[LDA] rutile hafnium dioxide (space group P4_2/mnm, No. 136): volume = 12 Å³/atom [expt.: HfO2 (P21/c): volume = 11.53 Å³/atom (diffraction)]
[vdW-DF-C09] ordered W0.5Mo0.5O2 (space group P-6m2, No. 187): volume = 11 Å³/atom
[r2SCAN] Hf2TiMoN4 (space group P4mm), at 3 GPa: volume = 11 Å³/atom
[PBEsol] brunogeierite (iron(II) orthogermanate): volume = 10 Å³/atom [expt.: volume = 10.63 Å³/atom (diffraction)]
[PBEsol] strontium copper hafnium oxide SrCuHfO4 (space group I4mm, No. 107), at 7.5 GPa: volume = 12 Å³/atom
[optB88-vdW] niobium(V) chloride (NbCl5) (space group P2_1/c, No. 14): volume = 27 Å³/atom [expt.: volume = 26.72 Å³/atom (diffraction)]
[CHGNet 0.3.0 (machine-learned potential)] PbHfN2 (space group P4/nmm): volume = 17 Å³/atom
[LDA] CuAu-ordered GaAs0.5Sb0.5 (space group P-4m2, No. 115): volume = 25 Å³/atom
[PBEsol] ScBAlN3 (space group P3m1): volume = 10 Å³/atom
[LDA] CrMn2GaN (space group P4/mmm), P4/mmm order with 67% unlike pairs: volume = 10 Å³/atom
[rev-vdW-DF2] Hf2Si2SeS (space group P4mm): volume = 17 Å³/atom
[r2SCAN] antifluorite dilithium oxide, -1% biaxial strain in the (111) plane: volume = 8 Å³/atom [expt.: unstrained Li2O (Fm-3m): volume = 8.26 Å³/atom (diffraction)]
[rev-vdW-DF2] ReTe2 (space group P-3m1): volume = 25 Å³/atom
[PBEsol] lead tin titanium oxide Pb2SnTiO6 (space group Amm2, No. 38), -1% biaxial strain in the (001) plane: volume = 13 Å³/atom
[r2SCAN] monoclinic barium bismuth oxide (space group C2/m, No. 12), +0.5% uniaxial strain along [010]: volume = 17 Å³/atom [expt.: unstrained BaBiO3 (C2/m): volume = 16.51 Å³/atom (diffraction)]
[r2SCAN+D3(BJ)] ordered MoS1.5Te0.5 (space group P3m1, No. 156), -1.5% biaxial strain in the (0001) plane: volume = 19 Å³/atom
[PET-OMat-S (machine-learned potential)] intermetallic Ti3TaCo8 (space group R3m, No. 160): volume = 12 Å³/atom
[r2SCAN] palladium monohydride (PdH) (space group Fm-3m, No. 225), +0.8% biaxial strain in the (001) plane: volume = 9 Å³/atom [expt.: unstrained PdH (Fm-3m): volume = 8.52 Å³/atom (diffraction)]
[PBEsol] intermetallic YFe4Al8 (space group I4/mmm, No. 139), -1.6% biaxial strain in the (001) plane: volume = 14 Å³/atom
[PBEsol] cubic perovskite yttrium monoaluminate, at 5 GPa: volume = 10 Å³/atom [expt.: YAlO3 (P63/mmc) at ambient pressure: volume = 12.34 Å³/atom (diffraction)]
[PBEsol] ordered Sc0.6Al0.4N (space group C2/m, No. 12), +1.5% biaxial strain in the (100) plane: volume = 10 Å³/atom
[PBEsol] Ga4Br7 (space group R-3m): volume = 30 Å³/atom
[PET-OMat-S (machine-learned potential)] TiNbRu2 (space group P4/mmm): volume = 15 Å³/atom
[PBE] palladium nickel germanide PdNiGe2 (space group Pmn2_1, No. 31), +1% uniaxial strain along [010]: volume = 15 Å³/atom